Simulation summary

Calculations on ThIr2B2C [I4/mmm] with r²SCAN yield a total magnetic moment per atom of 0.00 μ_B/atom.
With r2SCAN+rVV10, we obtain for AsCl6Rb [#148] a volume per atom of 25.8 Å3/atom.
Calculations on TiO(C4O4) [P4] with r2SCAN+rVV10 yield a total magnetic moment per atom of 0.00 μ_B/atom.
With PBEsol, we obtain for TlInTe [P-3m1] a volume per atom of 31.7 Å3/atom.
With r2SCAN+rVV10, we obtain for LiCuO2 [C2/m] a calculated E_g of 0.72 eV.
Calculations on LiAlSiS4 [I-4] with r²SCAN yield a K_0 of 38 GPa.
With r²SCAN, we obtain for BaCu2P4 [#70] a calculated E_g of 0.00 eV.
Calculations on IOSc [#59] with r²SCAN yield a minimum energy separation to the next conduction band for states near the CBM of 0.64 eV, a smallest separation ΔE_min to the next band for near-edge hole states of 0.00 eV, an energy separation between the CBM and the opposite-spin conduction band edge of 0.00 eV, a splitting between the spin-up and spin-down valence band maxima of 0.00 eV and an avg. in-plane m_h* from r2SCAN of 0.61 m_0.
With HSE06, we obtain for LiO3Sb [#161] a calculated E_g of 3.88 eV.
With r²SCAN, we obtain for CdIn2Y [#123] a heat of formation of -0.50 eV/atom.
With r²SCAN, we obtain for Na5Sn2 [#166] a spin polarization of the current (negative for minority spin) of 0.0 %, an ω_p,min over all directions of 2.38 eV, an ω_p (maximum over directions) of 3.09 eV, a resistivity scaling figure of merit ρ_0 × λ of 35.5 10⁻¹⁶ Ω m², a best-axis ρλ product of 31.1 10⁻¹⁶ Ω m² and a worst-axis ρλ product of 49.1 10⁻¹⁶ Ω m².
With r²SCAN, we obtain for BaLuTe2 [R-3m] a ρ_ph(300 K) along the best-conducting direction (r2SCAN) of 24.86 uOhm cm, a resistivity anisotropy ρ_max/ρ_min (r2SCAN) of 1.24, a phonon-limited resistivity at 77 K from the Ziman formula (r2SCAN) of 5.65 uOhm cm, a temperature coefficient of resistivity (TCR) due to electron-phonon scattering at 300 K, calculated with r2SCAN of 0.343 % per K, an electron transport lifetime τ_tr at 300 K (Drude model, r2SCAN) of 12.1 fs and an intraband plasma energy at the r2SCAN level of 3.91 eV.
Calculations on AgBi2Pb2Pd [#22] with r²SCAN yield a total magnetic moment per atom of 0.00 μ_B/atom.
Calculations on AgInTe4Zn2 [#31] with r2SCAN+rVV10 yield a CBM effective mass of 0.11 m_0.
With r²SCAN, we obtain for Co2Ge2Lu [#139] a calculated E_g of 0.00 eV.
Calculations on BiLiPd [#216] with isotropic Eliashberg theory in PBEsol yield a superconducting transition temperature from isotropic Eliashberg theory of 0.9 K.
Calculations on BiRhS [#29] with r2SCAN+D4 yield an effective hole mass m_h* along the direction of largest mass of 0.76 m_0, an energy separation to the next band at the valence band maximum of 0.55 eV and a hole Fermi surface complexity factor of 4.5.
Calculations on Li4N2Zn [#166] with HSE06 yield a calculated minimum vertical gap between the valence and conduction bands of 3.12 eV.
With r²SCAN, we obtain for CaMg2Pt2 [P4/mmm] a heat of formation of -0.82 eV/atom.
Calculations on CdHgSr [#194] with r²SCAN yield a heat of formation of -0.47 eV/atom.
Calculations on RaPd2Ge [Pmmn] with phonons alone in PBEsol, at 300 K yield an electron mean free path λ (300 K) of 9.9 nm.
Calculations on INZr [#119] with HSE06 yield a calculated E_g of 2.14 eV.
With r2SCAN+D4, we obtain for GeH3Cl [Cmc21] a total magnetic moment per atom of 0.00 μ_B/atom.
With HSE06, we obtain for GeNa2O3 [#36] a calculated minimum vertical gap between the valence and conduction bands of 5.14 eV.
With r²SCAN, we obtain for Ba4P3Pd4 [#146] a volume per atom of 27.0 Å3/atom.
With r²SCAN, we obtain for AsBSi8 [#1] a heat of formation of 0.01 eV/atom.
With r2SCAN+rVV10, we obtain for Se3Sn2Te [#12] a density of 5.95 g/cm^3, a decomposition energy ΔE_d (compound minus competing phases) of 25 meV atom⁻¹ and an E_coh of 3.28 eV/atom.
With r²SCAN, we obtain for La2MnO6Rh [#12] a total magnetic moment per atom of 0.00 μ_B/atom. When LaRh0.5Mn0.5O3 (perovskite, partially B-site disordered, Pnma) is measured, the saturation moment per atom is 0.34 μB (film, 10 K, SQUID magnetometry).
With HSE06 with spin-orbit coupling, we obtain for Cs2O5Te2 [#38] a HSE06 Rashba coefficient α_R at the VBM of 0.21 eV Å, an overall single-axis fraction of the CBM spin texture (HSE06) of 98 %, a difference between the minimum direct gap and the fundamental gap (HSE06+SOC) of 0.00 eV, a HSE06 overall share of valence-band-edge spins along a single axis of 51 % and a valley splitting at the valence band maximum (HSE06) of 0.000 meV.
With r2SCAN+rVV10, we obtain for InNSr2 [#63] a calculated E_g of 0.00 eV.
With r²SCAN, we obtain for B4LuNb [#191] a ρ_el-ph (T = 300 K, lowest-resistivity direction) of 7.26 uOhm cm, a resistivity anisotropy ρ_max/ρ_min of 1.96, a phonon-limited resistivity at 77 K from the Ziman formula (r2SCAN) of 0.54 uOhm cm, a temperature coefficient of resistivity (TCR) due to electron-phonon scattering at 300 K, calculated with r2SCAN of 0.513 % per K, an electron transport lifetime τ_tr at 300 K (Drude model, r2SCAN) of 27.5 fs and an intraband plasma energy at the r2SCAN level of 4.53 eV.
Calculations on Ba2BiLaO6 [#12] with HSE06 yield a total magnetic moment per atom of 0.00 μ_B/atom.